First-principles data

Crystal & Symmetry & Case & Method & Remark & Result & observed \\
\hline
AlScN$_2$ & R$\bar{3}$m, No. 166 & - & SevenNet-0 (machine-learned potential) & - & ΔE relative to the P4/mmm configuration -81.33 meV atom⁻¹ & - \\
dimolybdenum nitride (Mo$_2$N) & R$\bar{3}$m, No. 166 & under biaxial strain of -2.25% in the (0001) plane & PBE & - & volume per atom 12 A^3/atom & unstrained Mo2N (I41/amd): volume = 11.76 Å³/atom (diffraction) \\
Hf$_2$PbCaO$_6$ & P4mm, No. 99 & - & PBE0@PBE & - & computed E$_g$ 5.0 eV & - \\
germanium monosulfide (GeS) & - & nanosheet & PBEsol & without LO-TO splitting & highest phonon wavenumber at q = 0 (without LO–TO splitting) 333 1/cm & - \\
Hf$_3$SiO$_8$ & R$\bar{3}$, No. 148 & - & PET-OMat-S+D3(BJ) (machine-learned potential) & - & volume per atom 10 A^3/atom & - \\
tellurium diiodide (TeI$_2$) & P4$_2$/mnm, No. 136 & - & HSE06@PBE & - & computed minimum vertical band gap 1.483 eV & - \\
LuYLa$_2$O$_6$ & P3m1, No. 156 & - & PBEsol & - & Hill-averaged shear modulus G$_H$ 35.21 GPa; E$_{VRH}$ 97.21 GPa; C$_{11}$ 224.6 GPa; C$_{12}$ 151.5 GPa; C$_{13}$ 90.76 GPa & - \\
AlY$_2$BN$_4$ & Cm, No. 8 & - & rev-vdW-DF2 & - & hole eff. mass (directional harmonic avg.) 1.888 m0 & - \\
potassium arsenide (K$_3$As) & P6$_3$/mmc, No. 194 & - & LDA & - & C$_{44}$ 6.70 GPa; Poisson's ratio from the Hill-averaged bulk and shear moduli 0.286; longitudinal sound velocity v$_l$ (polycrystalline) 3.618 km/s; S-wave velocity of the polycrystalline material 1.979 km/s; elastic Debye temperature θ$_D$ 203.4 K & - \\
Al$_4$Ni$_2$Ti$_3$ & C222, No. 21 & in the W$_3$Ni$_2$Al$_4$ lattice & LDA & - & density of electronic states g(E) within roughly 0.2 eV on either side of the Fermi level 0.958 states/eV per atom & - \\
SnW$_3$SSe$_7$ & P3m1, No. 156 & - & PBE+D3(BJ) & - & a-axis lattice constant 3.302 angstrom; c 26.14 angstrom; ρ$_{calc}$ 8.441 g/cm^3; mean nearest-neighbour distance 2.586 angstrom; shortest Sn–neighbor distance in the first coordination shell 2.795 angstrom; longest Sn–neighbour distance in the first coordination sphere 2.800 angstrom & - \\
Re$_3$Te$_2$Se$_2$Br & - & nanosheet & PBE & - & a-axis lattice constant 6.772 angstrom; b 6.945 angstrom; mean nearest-neighbour distance 2.576 angstrom; thickness t measured between outermost atomic centres 8.346 angstrom; shortest Br–neighbor distance in the first coordination shell 2.535 angstrom; longest Br–neighbour distance in the first coordination sphere 2.535 angstrom & - \\
InCd$_2$AlO$_5$ & P6$_3$/mmc, No. 194 & - & SevenNet-0 (machine-learned potential) & - & E$_f$ -1.5 eV per atom & - \\
Co$_4$YSrC$_4$ & F222, No. 22 & - & PET-OMat-S (machine-learned potential) & - & volume per atom 12 A^3/atom & - \\
ZrSiC$_2$ & P3m1, No. 156 & under biaxial strain of -2% in the (0001) plane & LDA & - & volume per atom 12 A^3/atom & - \\
Ga$_3$AlO$_6$ & Cm, No. 8 & uniaxial [001] strain of -1% & PBE & - & longest Ga–neighbour distance in the first coordination sphere 2.093 angstrom; mean lateral strain ε$_{lat}$ 0.305 % & - \\